formula, symmetry, theory, average volume per atom [Å^3/atom], expt.
SiH3I, Cmc21, r2SCAN+D4, 20.3, SiH3I (P21/c): volume = 19.59 Å³/atom (diffraction)
NbTcS2Br2, Imm2, r2SCAN meta-GGA, 21.4, -
lambda-praseodymium orthoborate, -, r2SCAN+rVV10, 11.9, -
RbFe(SeO3)(SeO4), R-3m, r2SCAN+U, 15.9, volume = 15.41 Å³/atom (diffraction)